First-principles data

Hf2MgO5 (001) surface (Cmcm), 10.5 Å film by PW91 => ionization potential 5.50 eV
AgLi2Br3 (010) surface (C2/m), 6.0 Å film by DFT-PBE => ionization potential 6.06 eV
Ga2SeS (C2/m), sheet, 2 layers by r2SCAN+rVV10 => ionization potential 5.89 eV
galena (PbS) (Fm-3m), (001) face, 8.8 Å film by DFT-PBEsol => ionization potential 4.42 eV [expt.: PbS (Fm-3m): ionisation energy = 5 eV (photoemission threshold)]
Al3P2As (010) surface (Imm2), 5.9 Å film by HSE06@PBE => ionization potential 5.79 eV
Si4H, atomically thin sheet, with Br for the outermost H by HSE06@PBE => ionization potential 5.67 eV
Zn2Li2PAs (11-20) surface (R3m), 6.2 Å film by DFT-PBE => ionization potential 4.21 eV
TaNaN2 (11-20) surface (R-3m), 9.3 Å film by DFT-PBEsol => ionization potential 3.82 eV
ordered Ge0.8Si0.2 (100) surface (C2/m), 5.7 Å film, hydrogen-capped by HSEsol (remark: doubtful: the cell's symmetry or starting geometry may have kept it from a lower structure) => ionization potential 5.44 eV
rutile-type SiO2 (110) surface, 11.9 Å film by DFT-r2SCAN => ionization potential 8.34 eV [expt.: SiO2 (amorphous): ionisation energy = 9.4 eV]
ordered InTe0.5S0.5 (100) surface (Pmn2_1), 6.3 Å film by DFT-HSE06 (remark: doubtful: the step to a band edge, which was taken from another method's bands, may not hold here) => ionization potential 5.42 eV
scheelite ZrGeO4 (001) surface, 5.3 Å film by DFT-PBE => ionization potential 7.36 eV
AgP2BiSe6 (R-3), atomically thin sheet, 1 layer by DFT (LDA) (remark: doubtful) => ionization potential 5.87 eV
In3PAsSb (100) surface (Imm2), 8.7 Å film by LAK => ionization potential 4.91 eV
Li2Te, (111)-oriented slab, about 11 Å thick, with In for the outermost Li by DFT-PBE => ionization potential 4.44 eV
Zn2NCl (P3m1), sheet, 1 layer by PBEsol+D3 (remark: doubtful) => ionization potential 4.08 eV
MoS2, Nb substitutional on Mo in a sheet, 1 in 12 by DFT-HSE06 => ionization potential 6.28 eV
monoclinic HfO2 (010) surface (P2_1/c), 10.3 Å film by HSE06@PBE => ionization potential 4.84 eV
HfTiO4 (P21), (001) surface, 5.1 Å film by DFT-PBE => ionization potential 4.56 eV
VNbN2 (11-20) surface (P3m1), 6.1 Å film by DFT-PBE => ionization potential 4.02 eV
Sb2Te3 (R-3m), atomically thin sheet, 2 layers by PBE+D3(BJ) => ionization potential 4.64 eV
WSeTe (P-3m1), atomically thin sheet, 2 layers by DFT-PBE => ionization potential 5.07 eV
AlGaNP (11-20) surface (P3m1), 3.5 Å film by PBE+D4 => ionization potential 5.72 eV
MgO (Fm-3m), (001) surface, 8.3 Å film by DFT-PBEsol => ionization potential 5.18 eV [expt.: MgO (Fm-3m): ionisation energy = 6.7 eV (MIES)]
wurtzite CdS (10-10) surface (P6_3mc), 14.3 Å film by DFT-PBEsol => ionization potential 5.93 eV [expt.: CdS (P63mc): ionisation energy = 7.26 eV (photoemission)]
GaIn2Sb3 (010) surface (Imm2), 6.8 Å film by r2SCAN+rVV10 => ionization potential 4.70 eV
ordered Sn0.5Si0.5O2 (110) surface (C222_1), 5.1 Å film by PBE0@PBE => ionization potential 9.96 eV
zinc-blende Si0.5Ge0.5 (110) surface (F-43m), 13.8 Å film, hydrogen-capped by DFT-PBEsol => ionization potential 4.43 eV
ordered Sn0.5Ge0.5O2 (100) surface (P-42_1m), 4.6 Å film by DFT-r2SCAN => ionization potential 8.80 eV
ordered Hf0.5Zr0.5O2 (001) surface (P2_1), 5.2 Å film by WC => ionization potential 4.35 eV
InScY2N4 (11-20) surface (R-3m), 8.3 Å film by DFT (LDA) => ionization potential 3.65 eV
PTeAsSe2 (Cm), atomically thin sheet, 1 layer by HSE06@PBE (remark: doubtful: the k-points may have missed a band edge, or a crossing of bands) => ionization potential 4.83 eV